Computed values

* PtPdSe2S2, sheet, -0.8% biaxial strain in its plane: PBEsol ionisation energy 5.49 eV
* Ge1 Sn1 Te2 (C2/m, #12), -1.5% (100) biaxial strain: PET-MAD-S 1.6 (machine-learned potential) energy difference ΔE with respect to the unstrained lattice 2.199 meV per atom, average in-plane stress (σ_xx + σ_yy)/2 (tensile > 0) -0.799 GPa
* C5 Nb2 Ta3 (Cm, #8): PBEsol density of states within about 0.2 eV of the Fermi energy 0.805 states/eV per atom
* Pb3C2Ge (I-4m2): SCAN density of states within about 0.2 eV of the Fermi energy 0.233 states/eV per atom
* rock-salt CsH (Fm-3m): HSE06@PBE calculated E_gap 3.16 eV; vs measured: band gap 4.4 eV (at zero pressure)
* Be1 Ge1 S3 (R3m, #160), -2.4% (0001) biaxial strain: PET-MAD-S 1.6+D3(BJ) (machine-learned potential) mean atomic volume 18.3 Å³/atom
* In1 N4 Sc2 Y1 (P4/mmm, #123): PBEsol G_VRH 125.4 GPa, Young's modulus E in the Hill approximation 308.1 GPa, elastic stiffness constant C11 360.5 GPa, elastic stiffness constant C12 81.56 GPa, elastic stiffness constant C13 117.0 GPa
* Ba1 Ca1 O6 Ti2 (P4/mmm, #123), +0.5% (001) biaxial strain: rigid-ion Morse (force field) (remark: without LO-TO splitting) highest Γ-point phonon frequency 763 cm-1
* Hf1 O9 Pb3 Ti2 (Cmmm, #65): LDA a 5.586 Å, unit-cell edge length b 16.75 Å, c 3.975 Å, mass per unit volume 9.284 g/cc, average nearest-neighbour interatomic distance 2.076 Å
* tetragonal lead titanate (P4mm, #99): PBEsol (remark: doubtful) ε(0) 78.2; vs measured: static permittivity 200 (ceramic, approximate)
* double perovskite Ba₂CoMoO₆, 4.5 GPa: PBE net spin moment 0.30 Bohr magnetons per atom
* Ti3Co5 (Im-3m): PBE net spin moment 0.34 Bohr magnetons per atom
* Nb1 Re1 S2 Te2, 2D form: PBEsol enthalpy of formation -0.55 eV per atom
* Cd1 Mg1 Te2 (P3m1, #156): LDA (remark: doubtful) average ε_∞ 7.002, long-wavelength index of refraction (isotropic average) 2.646
* gamma′-tetracobalt nitride, NM calculation: PBE (remark: doubtful: it includes the strain energy of another functional's geometry) total energy with respect to the ferromagnetically initialised solution 242.6 meV per Co atom
* Bi2 Cl8 Hg3 S2 (C2/m, #12): HSE06@PBE calculated E_gap 4.03 eV; vs measured: band gap 3.26 eV (optical measurement)
* germanium monosulfide (GeS) (R3m, #160), -1% (0001) biaxial strain: rev-vdW-DF2 ε_⊥ (normal to the (0001) plane) 1.325 %
* BST50 (BaSrTi₂O₆) (Fm3̄m, #225): PBEsol a 7.885 Å, mass per unit volume 5.646 g/cc, average nearest-neighbour interatomic distance 2.135 Å
* Co1 Cu1 Ni2 (P6̄m2, #187), fixed RuNi₂Cu cell: r2SCAN net spin moment 0.85 Bohr magnetons per atom
* barium dititanate (BaTi₂O₅) (C2, #5), -2.4% (100) biaxial strain: PET-OMat-S+D3(BJ) (machine-learned potential) mean atomic volume 12.5 Å³/atom; vs measured: unstrained BaTi2O5 (C2): volume 12.70 Å³/atom (293 K, diffraction)
* face-centered cubic gold: PBE mean atomic volume 18.2 Å³/atom; vs measured: volume 16.96 Å³/atom (diffraction)
* Bi1 Mg2 O12 Sb3 (Cmm2, #35): HSE06@PBE calculated E_gap 2.27 eV
* InAlAsSb (Pmm2), on the lattice of InGaAsSb: PBEsol average nearest-neighbour interatomic distance 2.581 Å, average nearest-neighbor distance at the 4-coordinate Al site 2.580 Å
* As1 I2 Rb1 Sr2 (P6̄m2, #187): PBE (remark: doubtful) average ε_∞ 5.149, long-wavelength index of refraction (isotropic average) 2.269
* Ag3 Cu3 Sn2 (Pm, #6), +2.4% (001) biaxial strain: PBEsol density of states within about 0.2 eV of the Fermi energy 0.258 states/eV per atom, energy difference ΔE with respect to the unstrained lattice 3.092 meV per atom, average in-plane stress (σ_xx + σ_yy)/2 (tensile > 0) 1.422 GPa
* N2 Nb1 Ta1 (P3m1, #156): PET-MAD-S 1.6 (machine-learned potential) mean atomic volume 13.0 Å³/atom
* Mg1 O2 Sn1 (P4mm, #99): rev-vdW-DF2 enthalpy of formation -1.96 eV per atom
* Cl1 Co2 N1 (P3m1, #156): MS2 net spin moment 0.83 Bohr magnetons per atom
* Co2 Ni1 Si3 (P4/mmm, #123): LDA density of states within about 0.2 eV of the Fermi energy 0.647 states/eV per atom
* Nb1 Ta1 (P4/nmm, #129), -3% (001) biaxial strain: PET-OMAD-S (machine-learned potential) mean atomic volume 17.2 Å³/atom
* B2 Lu1 Ru3 (P6/mmm, #191), -1.5% (0001) biaxial strain: PET-OMat-S (machine-learned potential) mean atomic volume 12.8 Å³/atom; vs measured: unstrained B2 Lu1 Ru3 (P6/mmm): volume 12.88 Å³/atom (diffraction)
* cesium hafnium iodide (Cs₂HfI₆) (Fm3̄m, #225), +3% (110) biaxial strain: PBEsol calculated min. direct gap 2.045 eV